Pb2NbZrO6 (space group Fm-3m), +1.5% uniaxial strain along [110] by PET-OMAD-S (machine-learned potential) -> E_strained − E_unstrained 1.102 meV per atom, uniaxial stress (tension positive) 1.751 GPa
rutile hafnium oxide, (001) in-plane biaxial strain of +2.4% by HSE06@PBE -> computed smallest direct gap 5.590 eV [observed: unstrained HfO2 (phase not stated): smallest direct gap 5.9 eV]
GaInSe2 (space group Pm) by PBE+D3(BJ) -> volume 26.7 Å3/atom
PdNi3 (space group P-6m2) by DFT-PBE -> magnetic moment 0.59 μB per atom [observed: Ni0.75Pd0.25 (alloy, Fm-3m): saturation moment per atom 0.59 μB]
Ni3PtFe4 (space group C2/m), (001) in-plane biaxial strain of -1% by DFT-PBEsol -> longest Pt–X distance (X = first-shell neighbor) 2.556 Å, out-of-plane strain ε_⊥ for the (001) orientation 0.581 %
AgSc2GeN4 (space group P-6m2), shear strain of +2.25% between the [0001] and [11-20] directions by DFT-PBEsol -> E_strained − E_unstrained 1.306 meV per atom, shear stress τ 1.463 GPa
3C-silicon carbide by PET-OMat-S (machine-learned potential) -> energy per atom referenced to the C2 structure -714.1 meV per atom
Sr3Nb2SnO9 (space group P-3m1) by DFT-PBEsol -> crystal density 5.975 g cm⁻³, mean NN distance 2.175 Å, a-axis lattice constant 5.725 Å, unit cell dimension c 6.965 Å, mean distance between the tin site and the 6 closest atoms 2.037 Å
GeSSe (space group P6_3mc) by PBE+D3(BJ) -> bulk modulus B_0 39 GPa
AlGaN2 (space group P3m1), (0001) in-plane biaxial strain of -1.6% by HSE06@PBE -> computed VBM–CBM gap 3.99 eV
InGaAs2 (space group P3m1), +0.75% biaxial strain in the (11-20) plane by DFT-r2SCAN -> out-of-plane strain ε_⊥ for the (11-20) orientation -0.457 %
TaNb2W4Al (space group P4/mmm) by SCAN -> density of states N(E) averaged over approximately E_F ± 0.2 eV 0.800 states/eV per atom
NaRbSe (space group F-43m) by SCAN -> computed VBM–CBM gap 2.25 eV
ZnCuO2 (space group R3m) by DFT-r2SCAN -> density of states N(E) averaged over approximately E_F ± 0.2 eV 0.617 states/eV per atom, average v_F 2.434 10⁵ m/s
Cd2SSe (space group P3m1) by PBE+D3(BJ) -> hole conductivity effective mass (directional harmonic mean) 0.317 mₑ
Mg3S2Se (space group P-6m2) by DFT (LDA) -> CBM effective mass 0.46 mₑ